| formula | symmetry | theory | volume [Å³ per atom] | observed |
|---|---|---|---|---|
| K4Tl3Br8 | C2/m | r2SCAN+rVV10 | 35.3 | - |
| Rb6Au2OBr2 | C2/m | r2SCAN+rVV10 | 39.4 | - |
| Mg3AsP | P21/m | r2SCAN+rVV10 | 24.4 | - |
| PtC10N2H8Cl2F2 | P-1 | r2SCAN+rVV10 | 11.4 | volume 11.95 Å³/atom (150 K, diffraction) |